{"compound": "V8Ta", "space_group": "I4/mmm", "method": "MACE-MPA-0 (machine-learned potential)", "lowest zone-centre optic mode frequency (negative when imaginary) [cm-1]": 97.74}
{"compound": "MgNi3O4", "space_group": "Pm-3n", "method": "PBEsol", "formation energy from the elements [eV atom⁻¹]": -1.36}
{"compound": "Sc2S", "space_group": "P6_3mc", "system": "at 1 GPa", "method": "r2SCAN", "theoretical electronic band gap [eV]": 0.00}
{"compound": "Ti2TaVN2", "space_group": "P4mm", "method": "PET-OMat-S (machine-learned potential)", "lowest zone-centre optic mode frequency (negative when imaginary) [cm-1]": 124.0}
{"compound": "YCr2Si2", "space_group": "I4/mmm", "system": "-1% biaxial strain in the (001) plane", "method": "r2SCAN", "theoretical electronic band gap [eV]": 0.00}
{"compound": "CdI2-type NiO2", "system": "+1.5% uniaxial strain along [0001]", "method": "r2SCAN+D3(BJ)", "directionally averaged hole effective mass (harmonic mean) [m0]": 3.400, "E_strained − E_unstrained [meV/atom]": 0.239, "tension-positive uniaxial stress [GPa]": 0.507}
{"compound": "Zr2NbSn2Se10", "space_group": "P3m1", "method": "rev-vdW-DF2", "density of states N(E) averaged over approximately E_F ± 0.4 eV [states/eV per atom]": 0.249}
{"compound": "ZrIr2Si2", "space_group": "I4/mmm", "method": "SevenNet-l3i5 (machine-learned potential)", "mean atomic volume [Å³ per atom]": 15.7}
{"compound": "Ba2AlTaO6", "space_group": "Fm-3m", "method": "MACE-MPA-0+D3(BJ) (machine-learned potential)", "lowest zone-centre optic mode frequency (negative when imaginary) [cm-1]": 137.0}
{"compound": "Tl2FeF5", "space_group": "P4/mmm", "method": "HSE06", "highest spin magnetic moment among all atomic sites [Bohr magnetons]": 4.315}
{"compound": "Pb3SeTe2", "space_group": "Immm", "method": "evGW@r2SCAN", "theoretical smallest valence-to-conduction band gap at the same k-point [eV]": 0.826}
{"compound": "ZrWCoSi2", "space_group": "I-4m2", "system": "-1.5% biaxial strain in the (001) plane", "method": "r2SCAN", "density of states N(E) averaged over approximately E_F ± 0.2 eV [states/eV per atom]": 0.588, "DOS spin polarization near E_F [%]": -12.57, "highest spin magnetic moment among all atomic sites [Bohr magnetons]": 1.516}
{"compound": "Sr2VGeO6", "space_group": "Fm-3m", "method": "r2SCAN", "net spin moment [Bohr magnetons per atom]": 0.10}
{"compound": "ZrIr2Si", "space_group": "Cmcm", "system": "-0.75% biaxial strain in the (010) plane", "method": "PET-OMat-S (machine-learned potential)", "E_strained − E_unstrained [meV/atom]": 2.116, "mean in-plane stress σ_∥ (positive = tensile) [GPa]": -2.945}
{"compound": "VCuCd2", "space_group": "P4/mmm", "method": "N12", "remark": "not the ground state", "formation energy from the elements [eV atom⁻¹]": 0.32}
{"compound": "MgSnP2O8", "space_group": "C2/m", "system": "+1% biaxial strain in the (010) plane", "method": "r2SCAN", "largest Mg–ligand distance in the first coordination shell [Å]": 2.219, "lattice strain perpendicular to the (010) planes [%]": -0.443}
{"compound": "Ti3Sn", "space_group": "Pm-3m", "system": "-0.8% biaxial strain in the (001) plane", "method": "HSE12s", "theoretical electronic band gap [eV]": 0.00}
{"compound": "Mg3Y4Ag", "space_group": "P4/mmm", "method": "PBEsol", "mean atomic volume [Å³ per atom]": 25.4}
{"compound": "K2SI3Br3", "space_group": "Fmm2", "system": "+2.4% biaxial strain in the (001) plane", "method": "rMS-RPBEl", "average electron effective mass [m0]": 0.34}
{"compound": "ReFeCoGe", "space_group": "F-43m", "method": "PBEsol+DMFT", "theoretical electronic band gap [eV]": 0.00}
{"compound": "monoclinic AgCNS", "system": "+2.25% shear strain between [100] and [010]", "method": "evGW0@r2SCAN", "theoretical electronic band gap [eV]": 3.90, "experiment": "AgCNS (C2/c): band gap 3.4 eV (powder, nanostructure, diffuse reflectance)"}
{"compound": "C10H8Cl2F2N2Pt", "space_group": "P-1", "system": "at 1 GPa", "method": "HSE06+D3(BJ)", "theoretical electronic band gap [eV]": 3.67}
{"compound": "ZrAuIn", "space_group": "P-42m", "method": "PET-OMAD-S (machine-learned potential)", "bulk elastic modulus [GPa]": 102}
{"compound": "BaSrScBiO6", "space_group": "R3", "method": "HSE06", "mean atomic volume [Å³ per atom]": 14.2}
{"compound": "K3Ag2AuAs2", "space_group": "P2/c", "method": "vdW-DF2", "remark": "doubtful: it includes the strain energy of another functional's geometry", "energy per atom referenced to the C2/m atomic arrangement [meV/atom]": 0.476}
{"compound": "MoCo2NiSi5", "space_group": "Cm", "system": "+1% uniaxial strain along [001]", "method": "GFN1-xTB (tight binding)", "E_strained − E_unstrained [meV/atom]": 0.399, "tension-positive uniaxial stress [GPa]": 0.671}
{"compound": "NbWTe5", "space_group": "P2_1/m", "method": "HSE06", "remark": "doubtful: it includes the strain energy of another functional's geometry", "formation energy from the elements [eV atom⁻¹]": -0.28}
{"compound": "InGaZnO4", "space_group": "R3m", "system": "+1.5% shear strain between [11-20] and [1-100]", "method": "PBEsol", "remark": "doubtful", "directionally averaged hole effective mass (harmonic mean) [m0]": 1.051}
{"compound": "CsNa2Cl3", "space_group": "P-3m1", "method": "PBEsol", "bulk elastic modulus [GPa]": 21}
{"compound": "Sr3ZnTaNbO9", "space_group": "P3m1", "method": "LAK", "theoretical electronic band gap [eV]": 3.79}
{"compound": "Zr5S4Se6", "space_group": "P3m1", "method": "r2SCAN+D3(BJ)", "calculated density [g/cm^3]": 4.803, "mean distance to the closest neighbouring atom [Å]": 2.621, "lattice constant a [Å]": 3.739, "c lattice constant [Å]": 30.22, "⟨d_NN⟩ (Zr site, 6-fold coordination) [Å]": 2.639}
{"compound": "Pb2Y2ZnW2O12", "space_group": "R-3", "system": "-0.5% biaxial strain in the (0001) plane", "method": "r2SCAN", "lattice constant a [Å]": 5.571, "c lattice constant [Å]": 26.69, "calculated density [g/cm^3]": 8.454, "mean distance to the closest neighbouring atom [Å]": 2.029, "shortest Pb–neighbor distance in the first coordination shell [Å]": 2.515, "largest Pb–ligand distance in the first coordination shell [Å]": 2.552}